With MACE-MPA-0 (machine-learned potential), we obtain for SnSiO4 (Cmmm) (-1.5% biaxial strain in the (100) plane) (remark: without LO-TO splitting) a highest-frequency Γ mode without LO–TO splitting of 854 1/cm.
Calculations on TiWCN (R3m) with PET-OMat-S (machine-learned potential) (remark: without LO-TO splitting) yield a highest-frequency Γ mode without LO–TO splitting of 703 1/cm.
Calculations on Cu3NiAl4 (R3) with PET-OMat-S (machine-learned potential) (remark: without LO-TO splitting) yield a highest-frequency Γ mode without LO–TO splitting of 355 1/cm.
With rigid-ion Morse (force field), we obtain for cassiterite (SnO2) (-1.5% strain applied along the [001] axis) (remark: without LO-TO splitting) a highest-frequency Γ mode without LO–TO splitting of 860 1/cm. Measurements on unstrained SnO2 (rutile, P42/mnm) find a highest zone-centre phonon of 779.5 cm⁻¹ (powder, 80 K, Raman spectroscopy).
Calculations on La4YLuO9 (Cm) with MACE-MPA-0 (machine-learned potential) (remark: without LO-TO splitting) yield a highest-frequency Γ mode without LO–TO splitting of 537 1/cm.
With PET-MAD-S 1.6 (machine-learned potential), we obtain for Ga2S2Se (Imm2) ((100) biaxial strain, ε = +1.2%) (remark: without LO-TO splitting) a highest-frequency Γ mode without LO–TO splitting of 329 1/cm.
With LDA, we obtain for an ultrathin sheet of MoWTe4 (isotropic in-plane strain of -0.75%) (remark: without LO-TO splitting) a highest-frequency Γ mode without LO–TO splitting of 293 1/cm.
With PBE+D3(BJ), we obtain for hcp Ag (P6_3/mmc) (remark: without LO-TO splitting) a highest-frequency Γ mode without LO–TO splitting of 184 1/cm.
Calculations on an ultrathin sheet of NbSSe (constrained to the MoSSe lattice) with PBE (remark: without LO-TO splitting) yield a highest-frequency Γ mode without LO–TO splitting of 389 1/cm.
With LDA, we obtain for CsCuSe2 (Cmcm) (remark: without LO-TO splitting) a highest-frequency Γ mode without LO–TO splitting of 312 1/cm.
With rev-vdW-DF2, we obtain for 2H-PbI2 (P-3m1) ((0001) biaxial strain, ε = +1.5%) (remark: without LO-TO splitting) a highest-frequency Γ mode without LO–TO splitting of 107 1/cm. Experiment gives PbI2 (layered hexagonal, P-3m1) a highest zone-centre phonon of 94.1 cm⁻¹ (film, 300 K, Raman).
Calculations on Ge3Si (P3m1) (+2.4% biaxial strain in the (0001) plane) with AM05 (remark: without LO-TO splitting) yield a highest-frequency Γ mode without LO–TO splitting of 369 1/cm.
Calculations on SnGe (C2/m) with GFN1-xTB (tight binding) (remark: without LO-TO splitting) yield a highest-frequency Γ mode without LO–TO splitting of 212 1/cm.
With LDA, we obtain for MgAg (Pm-3m) (constrained to the YAg lattice) (remark: without LO-TO splitting) a highest-frequency Γ mode without LO–TO splitting of 105 1/cm.
With PBE, we obtain for theta-Al2O3 (C2/m) (uniaxially strained by +1% along [010], zero transverse strain) (remark: without LO-TO splitting) a highest-frequency Γ mode without LO–TO splitting of 797 1/cm. As measured, unstrained Al2O3 (corundum, R-3c) has a highest zone-centre phonon of 751 cm⁻¹ (ceramic, Raman backscattering).
With PET-OMat-S (machine-learned potential), we obtain for Si5GeSb8 (Pm) (remark: without LO-TO splitting) a highest-frequency Γ mode without LO–TO splitting of 326 1/cm.
With PBE, we obtain for rhombohedral Sb (R-3m) (remark: without LO-TO splitting) a highest-frequency Γ mode without LO–TO splitting of 152 1/cm. In the lab, Sb (R-3m) shows a highest zone-centre phonon of 149.2 cm⁻¹ (rhombohedral beta-phase (grey arsenic type), Raman spectroscopy).
Calculations on WMo (Cmmm) (+1.5% uniaxial strain along [001], other dimensions held) with MACE-MPA-0 (machine-learned potential) (remark: without LO-TO splitting) yield a highest-frequency Γ mode without LO–TO splitting of 214 1/cm.
With PBE, we obtain for alpha-cristobalite SiO2 (P4_12_12) (remark: without LO-TO splitting) a highest-frequency Γ mode without LO–TO splitting of 1113 1/cm. When it is measured, the highest zone-centre phonon is 1196 cm⁻¹ (powder, infrared spectroscopy).
Calculations on Ge2SSe3 (C2) (-1.6% uniaxial strain along [001]) with PET-MAD-S 1.6 (machine-learned potential) (remark: without LO-TO splitting) yield a highest-frequency Γ mode without LO–TO splitting of 358 1/cm.
With PET-MAD-S 1.6 (machine-learned potential), we obtain for L10 NiZn ((001) biaxial strain, ε = +2%) (remark: without LO-TO splitting) a highest-frequency Γ mode without LO–TO splitting of 263 1/cm.
Calculations on PtCu3Sn4 (P2/m) with PET-OMAD-S (machine-learned potential) (remark: without LO-TO splitting) yield a highest-frequency Γ mode without LO–TO splitting of 250 1/cm.
Calculations on zinc-blende SiGe (F-43m) (+1% (001) biaxial strain, out-of-plane dimension fixed) with MACE-MPA-0 (machine-learned potential) (remark: without LO-TO splitting) yield a highest-frequency Γ mode without LO–TO splitting of 305 1/cm. In experiments on Si0.5Ge0.5 (diamond-type random alloy, Fd-3m), the highest zone-centre phonon is 490 cm⁻¹ (film, 300 K, Raman scattering).
Calculations on CuAu-type InGaAs2 ((001) biaxial strain, ε = +1.6%) with r2SCAN (remark: without LO-TO splitting) yield a highest-frequency Γ mode without LO–TO splitting of 238 1/cm.
Calculations on Al4PAs3 (R3m) (+1.5% biaxial strain in the (0001) plane) with PBEsol (remark: without LO-TO splitting) yield a highest-frequency Γ mode without LO–TO splitting of 426 1/cm.
With PBE, we obtain for HfZr3Se8 (P-4m2) (remark: without LO-TO splitting) a highest-frequency Γ mode without LO–TO splitting of 226 1/cm.
Calculations on Mg2STe (P3m1) with PBE (remark: without LO-TO splitting) yield a highest-frequency Γ mode without LO–TO splitting of 334 1/cm.
Calculations on Pb2Ru2O5 (P4/mmm) with MACE-MPA-0 (machine-learned potential) (remark: without LO-TO splitting) yield a highest-frequency Γ mode without LO–TO splitting of 613 1/cm.
With r2SCAN, we obtain for NiAs-type NiS (+3.6% [11-20]/[1-100] shear strain) (remark: without LO-TO splitting) a highest-frequency Γ mode without LO–TO splitting of 297 1/cm. Measurements on unstrained NiS (R3m) find a highest zone-centre phonon of 370 cm⁻¹ (Raman).
Calculations on an ultrathin sheet of LiBr (isotropic in-plane strain of +1.6%) with PET-OMat-S (machine-learned potential) (remark: without LO-TO splitting) yield a highest-frequency Γ mode without LO–TO splitting of 308 1/cm.
With MACE-MPA-0 (machine-learned potential), we obtain for MnFe5Ni6 (P4/mmm) (remark: without LO-TO splitting) a highest-frequency Γ mode without LO–TO splitting of 254 1/cm.
With CHGNet 0.3.0 (machine-learned potential), we obtain for TeMoO6 (P4/mmm) (remark: without LO-TO splitting) a highest-frequency Γ mode without LO–TO splitting of 913 1/cm.